{"formula": "MgGa2Te4", "sg": "Fmm2", "xc": "r2SCAN meta-GGA", "cell length a [Å]": 8.469, "unit cell dimension b [Å]": 8.476, "lattice parameter c [Å]": 12.61, "crystal density [g/cm^3]": 4.947, "nearest-neighbor distance averaged over all atoms [Å]": 2.674}
{"formula": "FeB-type MnB", "sg": "Pnma", "case": "-1.5% uniaxial strain along [010]", "expt.": "MnB (Pnma): a = 5.58, b = 2.98, c = 4.15 Å (room-temperature XRD, on the paper's own axes); unstrained MnB (FeB type, Pnma): density = 6.45 g/cm³ (directly measured, not X-ray, direct density measurement)", "xc": "DFT (PBEsol)", "cell length a [Å]": 5.391, "unit cell dimension b [Å]": 2.918, "lattice parameter c [Å]": 4.081, "crystal density [g/cm^3]": 6.801, "nearest-neighbor distance averaged over all atoms [Å]": 1.957, "shortest B–X distance (X in the first shell) [Å]": 1.784}
{"formula": "ordered Ta0.75Nb0.25Ru", "sg": "I4/mmm", "xc": "r2SCAN meta-GGA", "cell length a [Å]": 4.310, "lattice parameter c [Å]": 13.66, "crystal density [g/cm^3]": 13.61, "nearest-neighbor distance averaged over all atoms [Å]": 2.713, "shortest Ta–X distance (X in the first shell) [Å]": 2.676, "d_max from Ta to its first coordination shell [Å]": 3.411}
{"formula": "ilmenite-type SnCaO3", "case": "-3% equibiaxial strain in (0001)", "expt.": "unstrained SnCaO3 (R-3): a = 5.487, c = 15.287 Å (diffraction); unstrained SnCaO3 (perovskite type, Pnma): density = 5.572 g/cm³ (X-ray cell volume)", "xc": "HSE06 hybrid DFT", "cell length a [Å]": 5.336, "lattice parameter c [Å]": 15.77, "crystal density [g/cm^3]": 5.300, "nearest-neighbor distance averaged over all atoms [Å]": 2.073, "shortest Ca–X distance (X in the first shell) [Å]": 2.256, "d_max from Ca to its first coordination shell [Å]": 2.454}
{"formula": "Fe3IrN", "sg": "Pm-3m", "xc": "DFT (PBEsol)", "cell length a [Å]": 3.767, "crystal density [g/cm^3]": 11.61, "nearest-neighbor distance averaged over all atoms [Å]": 2.040}
{"formula": "ordered Ge0.5Si0.5O2", "sg": "P-421m", "xc": "DFT (PBEsol)", "cell length a [Å]": 4.305, "lattice parameter c [Å]": 5.581, "crystal density [g/cm^3]": 5.289, "nearest-neighbor distance averaged over all atoms [Å]": 1.795, "shortest O–X distance (X in the first shell) [Å]": 1.779, "d_max from O to its first coordination shell [Å]": 1.891}
{"formula": "L10 CoPt", "sg": "P4/mmm", "expt.": "a = 2.691, c = 3.684 Å (diffraction); CoPt (phase not stated): density = 15.74 g/cm³ (annealed, partially ordered)", "xc": "DFT (PBEsol)", "cell length a [Å]": 2.656, "lattice parameter c [Å]": 3.669, "crystal density [g/cm^3]": 16.30, "nearest-neighbor distance averaged over all atoms [Å]": 2.625, "shortest Pt–X distance (X in the first shell) [Å]": 2.625, "d_max from Pt to its first coordination shell [Å]": 2.656}
{"formula": "Ir4FeSr2Ge3", "sg": "P-4m2", "case": "-0.75% uniaxial deformation along [110]", "xc": "DFT (PBEsol)", "cell length a [Å]": 4.185, "lattice parameter c [Å]": 10.36, "crystal density [g/cm^3]": 11.15, "nearest-neighbor distance averaged over all atoms [Å]": 2.624, "shortest Fe–X distance (X in the first shell) [Å]": 2.479, "d_max from Fe to its first coordination shell [Å]": 2.479}